DFT results

Formula; Space group; System; Method; Remark; Result; measured
YCO; No. 12; using the LaCO cell parameters; DD-RSH-CAM; -; theoretical energy band gap 5.59 eV; -
Ti3Mn; No. 71; -; DFT-r2SCAN; -; cell volume per atom 15.1 A^3/atom; -
Ag2HgSnTe4; No. 121; -; DFT-HSE06; -; theoretical energy band gap 0.26 eV; -
Cu2ZnPbSe4; No. 82; pressure: 4 GPa; optB88-vdW; -; density of states within about 0.2 eV of the Fermi energy 0.245 states/eV per atom; -
RbNbSe3; No. 36; +2% (001) biaxial strain, out-of-plane dimension fixed; DFT-PBEsol; -; lowest optical phonon frequency at Γ (imaginary shown as negative) -27.70 1/cm; -
CsRb2TaPo4; No. 121; -; DFT-HSE06; -; theoretical energy band gap 1.75 eV; -
TiSi3C4; P3m1; -; PET-OMAD-S (machine-learned potential); -; formation energy -0.16 eV per atom; -
monocalcium silicate; No. 74; -; evGW0@r2SCAN; -; theoretical direct gap Eg,dir 6.955 eV; -
NaPt2S3; No. 166; using the NaPt2Se3 cell parameters; PET-OMAD-S+D3(BJ) (machine-learned potential); "doubtful: it relaxed to a cell whose proportions differ from the given one's by over 8%; without LO-TO splitting"; highest optical phonon frequency at Γ 353 1/cm; -
AgIn5Se8; No. 111; -; DFT (LDA); doubtful: the gap is so narrow that the bands may be crossed or inverted; theoretical direct gap Eg,dir 0.233 eV; band gap 1.1 eV (polycrystal, UV-vis absorption edge)
gallium(III) antimonide-I; -; pressure: 3 GPa; DFT-r2SCAN; -; theoretical energy band gap 0.78 eV; GaSb (sphalerite, F-43m) at ambient pressure: band gap 0.7 eV
MgHfCoGa; No. 216; -; DFT-HSE06; doubtful: a missing or small moment may come from starting with too little spin, or none; cell volume per atom 15.7 A^3/atom; -
delafossite CuGaO2; R-3m; -0.8% uniaxial strain along [0001]; DFT (LDA); -; cell volume per atom 10.5 A^3/atom; unstrained CuGaO2 (R-3m): volume 11.32 Å³/atom (diffraction)
Ba3SrN4Br2; No. 1; -; DFT-HSE06; -; theoretical energy band gap 0.00 eV; -
Li2ZnF4; No. 139; -; DFT-r2SCAN; -; harmonic average of the effective mass of holes over crystal directions 1.248 m_e; -
molybdenum mononitride; No. 194; [0001] axis strained uniaxially by +1.5%; DFT (LDA); -; "density of states within about 0.2 eV of the Fermi energy 0.382 states/eV per atom; E_strained − E_unstrained 4.987 meV/atom; uniaxial stress σ (positive in tension) 11.00 GPa"; -
YLaInSn; No. 216; -; DFT (LDA); -; "density of states within about 0.2 eV of the Fermi energy 0.857 states/eV per atom; Fermi velocity averaged over the Fermi surface 4.038 10⁵ m/s"; -
VRu2Zn; No. 123; -1.5% strain along the [110] axis, no transverse cell relaxation; DFT-HSE06; -; lowest optical phonon frequency at Γ (imaginary shown as negative) 93.81 1/cm; -
InAlN2; P3m1; -; DFT-HSE06; -; theoretical direct gap Eg,dir 2.167 eV; Al0.5In0.5N (alloy, wurtzite, P63mc): optical gap 2.56 eV (film, sputtered on sapphire, degenerate n-type 10^20-10^21 cm-3, Burstein-Moss shifted)
Zr2S2SeTe; P3m1; +0.5% biaxial strain in the (0001) plane; OFR2; -; density of states within about 0.2 eV of the Fermi energy 0.241 states/eV per atom; -
Nb2Tl; No. 139; -; MS1; -; cell volume per atom 19.4 A^3/atom; -
strontium titanium trioxide; No. 148; +1.5% biaxial strain parallel to (10-10); DFT-r2SCAN; -; "lowest optical phonon frequency at Γ (imaginary shown as negative) 128.7 1/cm; relative permittivity εr (electronic contribution, averaged over directions) 4.267; direction-averaged n(0) 2.066"; "unstrained SrTiO3 (cubic, Pm-3m): refractive index 2.38 (at 656.3 nm); unstrained SrTiO3 (perovskite, Pm-3m): electronic permittivity 5.2"
ZnZrRuRh; No. 216; -; WC; -; "density of states within about 0.2 eV of the Fermi energy 0.719 states/eV per atom; Fermi velocity averaged over the Fermi surface 3.999 10⁵ m/s"; -
SnGe2Si2; R3m; -; SevenNet-l3i5 (machine-learned potential); without LO-TO splitting; highest optical phonon frequency at Γ 356 1/cm; -